Computed values

Crystal & Space group & Case & measured & Functional & Mean atomic volume [Å³/atom] \\
\hline
GaSe1−xSx (x = 0.5) & P63/mmc & random-alloy phase & - & r2SCAN+rVV10 & 23 \\
AgGa(S1−xSex)2 (x = 0.896) & I-42d & random-alloy phase & - & r2SCAN & 24 \\
Nb0.75Mo2.25B2 & P4/mbm & random-alloy phase & - & r2SCAN & 12 \\
niccolite (nickel arsenide) & - & - & volume 14.07 Å³/atom (diffraction) & r2SCAN & 14 \\
IrxPt1−xGe (x = 0.5) & Pnma & random-alloy phase & - & r2SCAN & 16 \\
YMg0.5Au0.5 & Pm-3m & random alloy & - & r2SCAN & 25 \\
monoclinic copper germanium sulfide & - & - & - & r2SCAN & 18 \\
ordered HfTe0.5Se1.5 & P-3m1 & - & - & r2SCAN+rVV10 & 27 \\